| Crystal | Symmetry | System | Method | Remark | Result | measured |
|---|---|---|---|---|---|---|
| Heusler InZrAu2 | #225 | - | r2SCAN | - | average volume per atom 19.4 Å3/atom | volume 19.05 Å³/atom (diffraction) |
| Ir3Co5P4 | #215 | - | PBE | - | average volume per atom 12.7 Å3/atom | - |
| BiSrO2Cl | #63 | - | r2SCAN+rVV10 | - | net magnetization 0.00 μB per atom | - |
| Sr3Ge2O7 | #139 | - | r2SCAN | - | net magnetization 0.00 μB per atom | - |
| Mg4Rh3PtGa | I4mm | (001) surface | RPBE | - | adsorption energy of atomic hydrogen at the GGA-RPBE level -0.15 eV; RPBE Ead(CO) -0.32 eV; E_ads(H) − E_ads(CO) (RPBE) 0.16 eV | - |
| titanium diphosphide | #12 | (20-1) face | r2SCAN | - | workfunction 4.60 eV | - |
| Ca2Y3Pb3 | P63/mcm | - | PBE | - | average volume per atom 30.6 Å3/atom | - |
| Ga2In2Ir3 | #123 | - | r2SCAN | - | formation energy per atom -0.37 eV atom⁻¹ | - |
| Cu4Er3Si4 | #71 | - | r2SCAN | 4f moments left out | net magnetization 0.00 μB per atom | - |
| Ta3Sr2K2O10 | #139 | (001) face | r2SCAN | - | workfunction 1.71 eV | - |
| 10 µm of 2H-AlN, doped to 5e16 cm⁻³ | - | - | PBEsol | - | formation energy relative to the binaries 0.0 meV per atom | - |
| barium monosilicide | #62 | (101) face | PBE | - | surface energy per unit area 0.55 J/m^2 | - |
| Y5La4Ba | #164 | - | PBE | - | average volume per atom 36.0 Å3/atom | - |
| Hg2MgBaS4 | #23 | - | r2SCAN+rVV10 | - | density ρ 5.55 g cm⁻³; E_coh 3.38 eV atom⁻¹ | - |
| ZnIr3 | #194 | - | r2SCAN | - | average volume per atom 14.1 Å3/atom | - |
| HfH2P2O6 | #14 | - | r2SCAN+rVV10 | - | average volume per atom 12.5 Å3/atom | - |
| Sn3Cu3Hf3Sb | #161 | - | r2SCAN | - | net magnetization 0.00 μB per atom | - |
| sodium yttrium bromide | #14 | - | r2SCAN+rVV10 | - | average volume per atom 28.7 Å3/atom | - |
| Pd3H4 | Fm-3m | (111) surface | r2SCAN+rVV10 | - | surface energy per unit area 0.99 J/m^2 | - |
| Li3Pd2H2 | I4/mmm | - | r2SCAN | - | theoretical VBM–CBM gap 0.00 eV | - |
| PtPd2Mg3 | #65 | - | r2SCAN | - | net magnetization 0.00 μB per atom | - |
| CuLaSe2 | #14 | - | r2SCAN | - | electronic dielectric permittivity εel (r2SCAN meta-GGA) 9.30 | - |
| Ba5Al4SnO13 | P63/mmc | - | r2SCAN | - | density ρ 5.75 g cm⁻³; signed distance to the hull of all other phases (positive above) 63 meV per atom; E_coh 5.82 eV atom⁻¹ | - |
| BOCl | #29 | - | r2SCAN+D4 | - | density ρ 2.73 g cm⁻³; signed distance to the hull of all other phases (positive above) 91 meV per atom | - |
| BiErPbO4 | #84 | - | r2SCAN, for its lowest face | 4f levels left out | surface energy 0.58 J/m^2; surface ionization energy 4.43 eV | - |
| CrVO4-type InPO4 | Cmcm | gap: HSE06, wavelength: 589, thickness: 500 | an independent-particle absorption spectrum (r2SCAN, shifted to HSE06's gap) | - | theoretical absorption onset offset E_onset − Eg 1.74 eV; refractive index at 589 nm 1.72; birefringence at 589 nm 0.048 | refractive index 1.608 (orthorhombic, least principal value) |
| nickel monoaluminide | #198 | - | r2SCAN | - | density ρ 5.93 g cm⁻³; E_coh 4.76 eV atom⁻¹; density of states at the Fermi level 0.274 per eV per atom | NiAl (B2, Pm-3m): density 5.98 g/cm³ |
| PbAuCa | #59 | (010) face | r2SCAN | - | workfunction 2.70 eV | - |
| (111)-oriented silicon with 66.7% H and 33.3% I surface coverage at −1.6% strain | - | - | r2SCAN | - | depth of the valence band maximum below the vacuum level 4.99 eV; χ 4.39 eV | - |
| Ac4Rh6Pd7 | Im-3m | - | r2SCAN | - | net magnetization 0.00 μB per atom | - |
| Ta2Hg2O7 pyrochlore | - | - | r2SCAN | - | net magnetization 0.00 μB per atom | - |
| cesium dichloroiodide | #166 | - | the study of doping limits (r2SCAN+rVV10, against HSE06's band edges) | - | n-type Fermi-level limit below EC 1.13 eV; p-type pinning energy relative to the VBM 0.10 eV; lower of the two doping limits, each measured into the gap from its band edge 0.10 eV | - |